At the DFT (r2SCAN) level, rhombohedral cadmium nickel selenide CdNiSe₂ (112̄0) [R3m] (8.2 Å film) shows a magnetic moment per atom of 0.24 μ_B/atom.

According to PBE+D3(BJ), an atomically thin sheet of ε-InSe (3 layers) has an electron affinity of 4.66 eV. Measurements on InSe (layered, R3m) find an electron affinity of 4.45 eV (few layers).

According to HSE06@PBE, orthorhombic Ge₂N₂O (010) [Cmc2₁] (11.7 Å film) has a calculated bandgap energy of 2.99 eV.

At the DFT (PBEsol) level, the (110) surface of FeCoPd [I4mm] (3.9 Å film) shows a mean nearest-neighbour (NN) spacing of 2.356 angstrom, an extent of the slab's atomic coordinates along the surface normal of 1.962 angstrom and a shortest interatomic contact of 2.269 angstrom.

At the LAK level, Cd_Cu (site 1 of 2) in tetragonal copper indium gallium selenide Cu₂InGaSe₄ [I4̄] (1 in 8) shows a calculated widest gap in the density of states around EF of 0.544 eV and a calculated HOMO-LUMO energy gap ΔEHL of 0.000 eV.

According to optB88-vdW, an atomically thin sheet of monoclinic HfSSe [P2₁/m] (1 layer) has an orientationally averaged effective hole mass (harmonic average) of 0.211 m₀.

According to r2SCAN+rVV10, the (11-20) surface of Hf2Zr2N3 [R3m] (6.4 Å film) has a DOS within ~0.2 eV of EF of 0.591 states/eV per atom.

At the HSE06@PBE level, alpha-NaFeO2-type KBiS₂ (112̄0) (4.2 Å film) shows an IP of 5.00 eV.

At the DFT (PBEsol) level, the (100) surface of Cu2Sb [P4/nmm] (8.1 Å film) (remark: doubtful: it includes the strain energy of another functional's geometry) shows a specific surface energy of 1.00 J m⁻².

According to DFT (PBE), trigonal tantalum vanadium carbide Ta₂VC₃ [P3̄m1] has a length of lattice vector a of 3.114 angstrom, a unit-cell parameter c of 7.528 angstrom, a calculated density of 11.79 g/cm^3, a mean nearest-neighbour (NN) spacing of 2.178 angstrom and a shortest interatomic contact of 2.143 angstrom.

According to SevenNet-l3i5 (machine-learned potential), MgAl7P8 [Fmm2] (close pair) has a pair binding energy (negative = bound) of 0.240 eV.

According to RPBE, tetragonal Cu-Co-Al compound CuCoAl₂ (110) [P4/mmm] (8.0 Å film) (remark: doubtful: it includes the strain energy of another functional's geometry) has a specific surface energy of 1.28 J m⁻².